Formula	Space group	System	Method	Result	experiment
A15 Cr3Si	-	at 8 GPa	GGA-PBE	density of states within about 0.2 eV of the Fermi level 0.683 states/eV per atom	-
Mo1 Nb2 Re1 S8	Pmm2	-1.6% uniaxial strain along [100]	PBE+D3(BJ)	longest distance from Nb to its first shell of neighbours 2.450 Å; mean transverse strain 0.265 %	-
Al1 Ga1 Sb2	Pm	-0.8% uniaxial strain along [010]	HSE06@PBE	calculated smallest direct gap 1.153 eV	-
B4 Fe1 Ni1 W4	C2/m	+3% biaxial strain in the (100) plane	GGA-PBEsol	longest distance from Ni to its first shell of neighbours 2.116 Å; strain normal to the (100) plane -1.957 %	-
As1 Cu1 Zn1	F-43m	-	GGA-PBEsol	lowest optical phonon at the zone centre (negative if imaginary) 104.7 cm⁻¹	-
Ge4 Pb1 Se3 Te2	R3m	-1.2% biaxial strain in the (0001) plane	optB88-vdW	mean electron effective mass 0.22 m_e	-
Mg1 N2 Sn1	P3m1	at 12 GPa	GGA-PBEsol	lattice constant a 3.338 Å; lattice constant c 5.362 Å; density 5.490 g/cm³; mean distance to the nearest neighbour 1.999 Å	-
Ag1 O3 Ta1	R-3c	-	LDA	volume 11.6 Å³/atom	Ag1 O3 Ta1 (R3c): volume 12.10 Å³/atom (diffraction)
P1 Ta1	P-6m2	-	GGA-PBEsol	bulk modulus 216 GPa	P1 Ta1 (I41md): bulk modulus 225 GPa (synchrotron XRD in a diamond anvil cell)
double perovskite Ba2ScNbO6	-	-	GGA-PBEsol	static dielectric constant 51.5	Ba2ScNbO6 (phase not stated): static permittivity 35.7 (ceramic, microwave)
β-SiC	-	+2.25% biaxial strain in the (110) plane, other dimensions held	PET-OMAD-S (machine-learned potential)	energy relative to the unstrained cell 17.34 meV/atom; mean in-plane stress, positive in tension 11.44 GPa	-
thortveitite-type Mn2P2O7	C2/m	-	r²SCAN	calculated band gap 2.78 eV	-